Simulation summary

Ge5Si (space group P3m1), +1.6% uniaxial strain along [0001], other dimensions held | r2SCAN | calculated band gap 0.48 eV
tetragonal SiS2 (space group I-42d), +2.25% shear strain between [110] and [001] | optB86b-vdW | calculated band gap 2.91 eV
Ti (space group #191), uniaxial strain ε = +1.2% along [1-100] | vdW-DF-cx | calculated band gap 0.00 eV; vs experiment: unstrained Ti (P63/mmc): band gap = 0 eV (a metal, no gap)
NaBiTe2 (space group #160), at the lattice parameters of InBiTe2 | HSE06 | calculated band gap 1.42 eV
BeAl2Te4 (space group #82) | LAK | calculated band gap 2.21 eV
MoCu4 (space group #166), at the lattice parameters of MoPd4 | WC | calculated band gap 0.00 eV
SrAuAg (space group #187) | r2SCAN | calculated band gap 0.00 eV
Zr2NbTiSi4 (space group Pm) | MS-B86bl | calculated band gap 0.00 eV
HfTe (space group #62) | PBEsol | calculated band gap 0.00 eV
Ti3Ir2NiAl3 (space group #189) | BLYP | calculated band gap 0.00 eV
Pb2ZnI6 (space group P-31m), on the lattice of Pb2CdI6 | HSE06+D3 | calculated band gap 3.02 eV
PbSi3O8 (space group #10) | HISS | calculated band gap 3.87 eV
Ag3Cu2 (space group Fmmm) | r2SCAN | calculated band gap 0.00 eV
MgCd2Be2Te5 (space group #119) | r2SCAN0 | calculated band gap 3.40 eV
ZnV2O6 (space group #5), +1.5% equibiaxial strain in (100), other strain components zero | B3LYP | calculated band gap 4.36 eV; vs experiment: unstrained ZnV2O6 (C2/m): band gap = 2.09 eV (powder, diffuse reflectance)
In3AlSb2As2 (space group Pmm2) | HSE06 | calculated band gap 0.46 eV